formula  symmetry  method  result  measured
PdNa2F4  P2_1/c, No. 14  r2SCAN  ratio of bulk to shear moduli (K/G) 2.53; longitudinal sound velocity 4.10 km/s; transverse sound velocity 2.08 km/s; mean acoustic wave velocity 2.34 km/s; characteristic Debye temperature Θ 293 K; minimum lattice thermal conductivity 0.81 W/(m·K)  -
C5H7FO4  P2_1/c, No. 14  r2SCAN+rVV10  volume 8.5 Å³ per atom  volume 9.04 Å³/atom (120 K, diffraction)
Ir4Y3P4  Immm, No. 71  r2SCAN  elastic shear modulus 86.9 GPa; Young's modulus E 224 GPa; Poisson's ratio 0.29; calculated density 10.2 g/cm³; bulk modulus −V(∂P/∂V) 174 GPa; universal anisotropic index 0.12  -
TcPuF7  P2_1, No. 4  r2SCAN+U  volume 15.7 Å³ per atom  -
La4Ba3O9  R3, No. 146  r2SCAN  me* (∥ ab) 0.76 m_e; effective electron mass in the c direction 0.66 m_e  -
Ag3NiY4  P4/mmm, No. 123  r2SCAN  lightness (L*) 71; CIE 1976 a* coordinate 5; b* value 7; CIELAB chroma C* 9  -
Co4SrBa3O12  Pmm2, No. 25  r2SCAN+U  calculated E_gap 1.45 eV  -
YAsS4  P-1, No. 2  r2SCAN+SOC  VB spin splitting 0.00 meV; k-linear spin-splitting coefficient of the valence band 0.00 eV Å; spin splitting of the conduction band 0.00 meV; linear spin-splitting coefficient of the conduction band 0.00 eV Å  -